{"formula": "ordered Hf₀.₅Zr₀.₅O₂", "sg": "P1̄", "xc": "DFT-r2SCAN", "electron band mass [m_e]": 1.70}
{"formula": "Ru₅InSi₄ (ruthenium indium silicide)", "sg": "P4/mmm", "xc": "DFT-r2SCAN", "mean net atomic charge of Ru from Bader analysis [e]": -0.78, "mean net atomic charge of In from Bader analysis [e]": 0.47, "mean net atomic charge of Si from Bader analysis [e]": 0.86}
{"formula": "VWCo₆ intermetallic", "sg": "P6̄m2", "xc": "DFT-r2SCAN", "absorptive part of the interband relative permittivity at 3 eV": 30, "absorptive part of the interband relative permittivity at 5 eV": 8.8}
{"formula": "ferrous orthosilicate", "sg": "R3̄", "xc": "r²SCAN+U", "bulk modulus B_0 [GPa]": 200, "measured": "Fe2SiO4 (Fd-3m): bulk modulus 193 GPa (polycrystal, 96.5% dense, ultrasonic)"}
{"formula": "La₄RhPtBr₂ (lanthanum rhodium platinum bromide)", "sg": "P2/m", "xc": "r²SCAN+rVV10", "ħω_p (intraband, unscreened) [eV]": 2.45, "lowest bare plasma energy over all polarisations [eV]": 1.01, "ħω of the lowest plasmon [eV]": 10.47, "absorptance averaged over the solar spectrum in the opaque limit [%]": 58, "T_vis of a 10 nm film [%]": 52, "width of the hyperbolic frequency range [eV]": 0.00}
{"formula": "Mn₂Rh₅ZnB₂ (manganese rhodium zinc boride)", "sg": "P4/mbm", "xc": "DFT-r2SCAN", "number of electrons in occupied 2p states per B atom": 2.4, "boron 2p band centre (filled states only, Fermi level at zero) [eV]": -4.76}
{"formula": "ScHf2ZnN", "sg": "P4/mmm", "xc": "DFT-r2SCAN", "shear modulus μ [GPa]": 98.5, "Young's modulus [GPa]": 242, "Poisson coefficient": 0.23, "density ρ [g/cc]": 9.62, "bulk modulus under hydrostatic loading [GPa]": 146, "elastic anisotropy (universal index)": 0.15}
{"formula": "La2GaAlO6", "sg": "C2/m", "xc": "DFT-r2SCAN", "density ρ [g/cc]": 6.89}